formula	space group	system	method	remark	volume [Å³/atom]	expt.
hexagonal caesium cadmium bromide	-	-	PET-OMAD-S (machine-learned potential)	-	34	CsCdBr3 (P63mc): volume = 34.87 Å³/atom (293 K, diffraction)
GeO8Si3	No. 10	-0.8% uniaxial strain along [100]	GGA-PBEsol	-	8	-
TiIn	Pm-3m	-	r²SCAN	-	19	-
AgAl3	Cmmm	+1.6% uniaxial strain along [010]	GGA-PBE	-	17	-
As2Cr3O8	No. 14	-	PBE+U	-	14	-
HfO6Sr2Ti	No. 83	-1% uniaxial strain along [001]	GGA-PBEsol	-	13	-
Y2GeSiO7	Cm	+2% biaxial strain in the (001) plane	MACE-MPA-0 (machine-learned potential)	-	14	-
MgSe2Zn	No. 156	-	GGA-PBEsol	-	24	-
B2CNi2Pr	No. 139	-	GGA-PBEsol	-	11	-
Ca3Ge8La	No. 115	+0.5% biaxial strain in the (100) plane	GGA-PBE	-	24	-
SSeZn2	No. 160	-	PBE+D3	-	21	-
C6GeSi7	No. 8	-	PET-OMAD-S (machine-learned potential)	-	12	-
ZnSiO3	Ibam	-	PET-OMat-S (machine-learned potential)	-	14	ZnSiO3 (C2/c): volume = 11.05 Å³/atom (diffraction)
HfO8Ta3	No. 148	-	SevenNet-0 (machine-learned potential)	-	11	-
GeNbSiZr	No. 25	-	LDA	-	17	-
MoTe4W	No. 187	+1.6% biaxial strain in the (0001) plane	LDA	-	24	-
ScInO3	P63/mmc	+1.5% biaxial strain in the (10-10) plane	GGA-PBEsol	-	13	-
cadmium telluride	No. 180	-	BLYP+D3(BJ)	-	30	CdTe (F-43m): volume = 34.01 Å³/atom (diffraction)
As2NiO10Ti2	No. 14	-	PBE+U	-	13	-
AlB2N4Sc	No. 156	-	GGA-PBEsol	-	9	-
cubic germanium monotelluride	No. 225	-	GGA-PBEsol	-	26	volume = 27.16 Å³/atom (diffraction)
NbPdSe6Ta	No. 8	+0.75% biaxial strain in the (001) plane	rVV10	-	23	-
NiSe2Zn	No. 166	-2.4% biaxial strain in the (0001) plane	PET-OMat-S (machine-learned potential)	-	17	-
C15 Al2Sr	-	-	r2SCAN+SOC	-	24	-
zircon-type scandium arsenate	-	-	LDA	-	11	-
Pt5Pd3Si8	Pm	at 1.5 GPa	GGA-PBE	-	15	-
CGe3	No. 115	-	GFN1-xTB (tight binding)	-	18	-
CdGa2GeN4	No. 82	+0.75% biaxial strain in the (001) plane	SevenNet-l3i5 (machine-learned potential)	-	13	-
rhombohedral BTO	No. 160	-3.6% uniaxial strain along [1-100]	rigid-ion Morse (force field)	doubtful	13	unstrained BaTiO3 (R3m): volume = 12.84 Å³/atom (diffraction)
WMoO6	P21	-3% biaxial strain in the (001) plane	PET-MAD-S 1.6 (machine-learned potential)	-	14	-
CoCsF4Li	No. 123	-	GGA-PBE	-	17	-
HfO4Zr	No. 11	at 6 GPa	MACE-MPA-0 (machine-learned potential)	-	11	-